DFT results

Formula	Symmetry	System	Method	Remark	Result	experiment
Fe3Sn	P63/mmc	-	DFT-HSE06	-	magnetic moment 2.10 μB/atom	saturation moment per atom = 1.7 μB (single crystal, 2 K, SQUID magnetometry)
Cd1 Pb3 S3 Se1	R3m	-	DFT-r2SCAN	-	computed band gap 0.90 eV	-
Ba2SrHf3O9 (barium strontium hafnium oxide)	P4/mmm	at 6 GPa	DFT-PBEsol	-	volume 13.8 Å³/atom	-
ScTiN2 (scandium titanium nitride)	P4/mmm	-	DFT-PBEsol	-	volume 10.2 Å³/atom	-
HfPtO4 (hafnium platinum oxide)	C2/m	-	r²SCAN+D3(BJ)	doubtful	electron effective mass 3.54 m_e	-
CoPdHf3Si4 (cobalt palladium hafnium silicide)	Cm	-	DFT-r2SCAN	-	volume 15.5 Å³/atom	-
KMgBiCl6	P312	at 3 GPa	SCAN0	-	computed smallest direct gap 5.908 eV	-
Ca8Rh intermetallic	Fm-3m	-	PET-OMat-S (machine-learned potential)	-	bulk modulus 18 GPa	-